| Formula | Symmetry | System | Functional | Remark | Atomic volume [Å^3/atom] | experimental value |
|---|---|---|---|---|---|---|
| tetragonal Ti3Cu4 intermetallic | No. 139 | under uniaxial strain of -1.5% in the [110] direction | EAM (force field) | doubtful: it relaxed to a cell whose proportions differ from the given one's by over 8% | 14.4 | unstrained Ti3Cu4 (I4/mmm): volume 13.86 Å³/atom (diffraction) |
| triclinic C8H12N4 | No. 2 | at p = 1 GPa | PET-OMAD-S+D3(BJ) (machine-learned potential) | - | 8.3 | C8H12N4 (P-1) at ambient pressure: volume 9.86 Å³/atom (183 K, diffraction) |
| monoclinic BCSc6 | No. 10 | +0.8% (001) biaxial strain | DFT-PBEsol | - | 20.0 | - |
| Mg2HgZnTe4 | P3m1 | - | SCAN | - | 32.4 | - |
| rhombohedral Cd4HgSe2Te3 | No. 160 | - | DFT-PBEsol | - | 31.9 | - |
| tetragonal Pd4CuAgSn2 intermetallic | No. 129 | at p = 4 GPa | DFT-PBEsol | - | 15.4 | - |
| orthorhombic Al4Ir3RhCo2 intermetallic | No. 38 | - | DFT-PBEsol | - | 12.7 | - |
| rhombohedral tungsten diselenide (WSe2) | No. 166 | - | DFT (LDA) | - | 19.3 | WSe2 (P63/mmc): volume 20.26 Å³/atom (diffraction) |
| α2-trititanium aluminide | - | +1.2% (10-10) biaxial strain | EAM (force field) | - | 17.4 | unstrained Ti3Al (P63/mmc): volume 16.72 Å³/atom (300 K, diffraction) |
| rhombohedral Ni7Co intermetallic | No. 166 | - | HISS | doubtful: the cell isn't fully relaxed | 12.4 | - |
| B1 aluminum nitride | - | under uniaxial strain of -1% in the [110] direction | DFT-HSE06 | - | 8.1 | unstrained AlN (P63mc): volume 10.43 Å³/atom (diffraction) |
| PdPt2NiGe2 | P3m1 | at 3 GPa | DFT-r2SCAN | - | 14.8 | - |